| crystal | space group | case | method | remark | result | experimental value |
|---|---|---|---|---|---|---|
| AgAuCd2As2 | R3m | - | PET-OMat-S (machine-learned potential) | - | volume per atom 22.3 Å³/atom | - |
| Zr2PtNiSi4 | Pm | - | SevenNet-l3i5 (machine-learned potential) | without LO-TO splitting | highest optical phonon frequency at Γ 391 cm^-1 | - |
| WZrSe2Te2 | P3m1 | - | HSE06 | - | calculated bandgap 0.00 eV | - |
| NaLiCu2O4 | P-1 | +1.5% equibiaxial strain in (010), other strain components zero | PBE | - | energy relative to the unstrained structure 1.794 meV atom⁻¹; mean biaxial stress (tension positive) 2.085 GPa | - |
| BaSrFeBiO6 | F-43m | - | WC | doubtful | electronic DOS in a window of about ±0.2 eV centered on the Fermi energy 0.151 states/eV per atom; spin polarisation near the Fermi level -80.29 % | - |
| In2MnFeO6 | P-6m2 | sheared by +2.25% between the [0001] and [1-100] axes | LDA | doubtful | electronic DOS in a window of about ±0.2 eV centered on the Fermi energy 0.099 states/eV per atom; spin polarisation near the Fermi level -38.04 % | - |
| A-type Y2O3 | - | under 5 GPa | GLLB-SC | - | electron band mass 0.91 m₀ | - |
| ScVNb2O8 | C222 | - | PET-OMat-S (machine-learned potential) | without LO-TO splitting | highest optical phonon frequency at Γ 832 cm^-1 | - |
| NbSn2Se6 | C2/m | - | PBE+D3(BJ) | - | ⟨d⟩ from the Sn site to its 6 NNs 2.741 angstrom | - |
| WMoN2 | C2/m | +2.4% uniaxial strain along [010], other dimensions held | PBE | - | electronic DOS in a window of about ±0.4 eV centered on the Fermi energy 0.457 states/eV per atom | - |
| Sr3HfRuO7 | I4mm | - | PBE | - | spin polarisation near the Fermi level -46.99 %; largest single-site spin moment (m_max) 1.470 μB | - |
| cristobalite-type BPO4 | - | -3% isotropic strain within the (001) plane | PET-OMat-S (machine-learned potential) | - | energy relative to the unstrained structure 5.674 meV atom⁻¹; mean biaxial stress (tension positive) -2.771 GPa | - |
| InCuO | Cmme | at 10 GPa | PW91 | - | electronic DOS in a window of about ±0.2 eV centered on the Fermi energy 0.156 states/eV per atom | - |
| NbBi | I4_1md | +1.6% isotropic strain within the (001) plane | PET-MAD-S 1.6 (machine-learned potential) | - | energy relative to the unstrained structure 8.693 meV atom⁻¹; mean biaxial stress (tension positive) 3.722 GPa | - |
| Pt2Al3 | P-3m1 | -2.4% biaxial strain in the (0001) plane | PBEsol | - | calculated bandgap 0.00 eV | - |
| CsCl-type CuZr | - | +1.6% strain applied along the [110] axis | PBE | doubtful | net magnetization 0.18 μB/atom | - |
| CoPd3 | P6_3/mmc | at the lattice parameters of CoNi3 | r²SCAN | - | average nearest-neighbor distance 2.431 angstrom; ⟨d⟩ from the Pd site to its 12 NNs 2.468 angstrom | - |
| CaMgZn4As4 | P2/m | sheared by +1.5% between the [100] and [010] axes | PBE | - | energy relative to the unstrained structure 0.277 meV atom⁻¹; shear stress τ 0.283 GPa | - |
| Ga4TeSe2S | R3m | +1.2% isotropic strain within the (0001) plane | CHGNet 0.3.0+D3(BJ) (machine-learned potential) | - | energy relative to the unstrained structure 0.665 meV atom⁻¹; mean biaxial stress (tension positive) 0.434 GPa | - |
| ordered Cd0.5Zn0.5O | R-3m | - | RPBE | - | heat of formation -1.25 eV atom⁻¹ | - |
| ordered Sn0.125Si0.875 | P3m1 | +2% equibiaxial strain in (0001), other strain components zero | optB88-vdW | - | electronic DOS in a window of about ±0.2 eV centered on the Fermi energy 0.070 states/eV per atom | - |
| zinc blende TaN | - | - | r²SCAN | - | volume per atom 13.3 Å³/atom | TaN (P6/mmm): volume 11.31 Å³/atom (diffraction) |
| Sb2Sr2CaFe2O8 | I4/mmm | - | LDA+U | - | electronic DOS in a window of about ±0.4 eV centered on the Fermi energy 0.252 states/eV per atom; spin polarisation near the Fermi level -50.01 %; largest single-site spin moment (m_max) 3.516 μB | - |
| In4N3Sb | Pmm2 | - | r²SCAN | - | calculated bandgap 0.00 eV | - |